| Formula | Symmetry | System | Method | Remark | Result | experiment |
|---|---|---|---|---|---|---|
| RuAl2 | I4/mmm | (100) surface, 9.4 Å film | HSE | - | calculated band gap 0.0 eV | bulk RuAl2 (Fddd): band gap = 0.3 eV (polycrystal, 95% dense, Arrhenius fit of resistivity above 500 K) |
| SnF2 (tin(II) fluoride) | P41212 | (0 0 1) surface, 10.6 Å film | SCAN | - | ionization potential 5.9 eV | - |
| intermetallic ScGa(1 1 0) surface | Pm-3m | 14.2 Å film | r²SCAN | - | electron work function 3.9 eV | - |
| CoNiGe2 | Pmc21 | - | MACE-MPA-0 (machine-learned potential) | - | formation energy from the elements -0.3 eV/atom | - |
| ordered W0.5Mo0.5Se0.5Te1.5 | P3m1 | - | LDA | - | calculated largest eigenvalue gap in the neighborhood of the Fermi level 0.583 eV; calculated E_LUMO − E_HOMO 0.583 eV | - |
| hexagonal molybdenum phosphide(11-20) surface | - | 4.8 Å film | GGA-PBEsol | - | electron work function 4.8 eV | - |
| intermetallic FeNi4 | C2/m | - | MACE-MPA-0 (machine-learned potential) | - | softest optical mode frequency at q = 0 (negative if unstable) 147.9 cm-1 | - |
| Fe2As (diiron arsenide) | P4/nmm | - | GGA-PBEsol | - | electronic DOS in a window of about ±0.2 eV centered on the Fermi energy 0.996 states/eV per atom; spin polarisation of the electronic states near the Fermi level -73.97 %; largest single-site spin moment (m_max) 2.176 μB | ordered moment = 1.28 μB (for Fe, neutron diffraction) |
| Ge2SiC | P3m1 | (11-20) surface, 7.1 Å film | GGA-PBEsol | - | ionization potential 4.7 eV | - |
| willemite-II silicon nitride | I-43d | V_Si (q = 0), 28-atom cell | LDA | - | total magnetic moment per cell 4 μB; largest single-site spin moment (m_max) 0.666 μB | - |
| KMnS2 (potassium manganese sulfide) | C2/c | (0 0 1) surface, 9.7 Å film | GGA-PBE | doubtful | net spin moment 0.5 μB per atom | - |
| tetragonal strontium titanium oxide(1 0 0) surface | I4/mcm | 10.9 Å film | LDA | - | electron affinity χ 4.1 eV | SrTiO3 (perovskite, Pm-3m): electron affinity = 4.1 eV (single crystal) |